First-principles data

BaGe3Te4 (space group Pm), +1.5% biaxial strain in the (100) plane, other dimensions held by LDA -> hole eff. mass (directional harmonic avg.) 0.760 m0
Mn4NO (space group No. 109) by PBEsol+SOC (remark: not the ground state) -> magnetization M 1.38 Bohr magnetons per atom
BaC2 (space group C2/m) by PBEsol -> density 3.938 g cm⁻³, average distance from each atom to its closest neighbor 1.820 Å, a-axis lattice constant 6.691 Å, b-axis length 6.006 Å, c-axis lattice parameter 4.352 Å, β (conventional cell) 128.9 deg [experiment: BaC2 (tetragonal, I4/mmm): density = 3.895 g/cm³ (X-ray)]
CoFeGeTi (space group No. 216) by PBEsol -> Debye temperature Θ_D from the average sound velocity 457.9 K
Al5PSb4 (space group No. 82) by HSE06 -> theoretical bandgap 1.78 eV
kyanite (Al2O5Si), -1.5% uniaxial deformation along [010] by HSE06 -> volume per atom 9.1 A^3/atom [experiment: unstrained Al2O5Si (P-1): volume = 9.19 Å³/atom (diffraction)]
Pb6S2SeTe3 (space group Pmmm), -1.5% biaxial strain in the (001) plane by HSE06 -> theoretical bandgap 0.23 eV
Sc3IrRhGa (space group I4/mmm) by r2SCAN -> D(E) averaged from about 0.4 eV below to about 0.4 eV above E_F 0.418 states/eV per atom
ScV2 (space group No. 191), biaxial ε_∥ = +2%, (0001) plane by LDA -> D(E) averaged from about 0.2 eV below to about 0.2 eV above E_F 1.137 states/eV per atom, Fermi velocity averaged over the Fermi surface 2.597 10⁵ m/s, average of the two in-plane principal stresses (tension taken as positive) 4.718 GPa
Al2InN4Sc (space group No. 123) by HSE06 -> theoretical E_g^dir 3.286 eV
Ba5CuZn4 (space group No. 123) by WC -> formation energy from the elements 0.01 eV per atom
Au8Cd3 (space group No. 12), at the lattice parameters of Au8Ag3 by r2SCAN -> bulk modulus B_0 158 GPa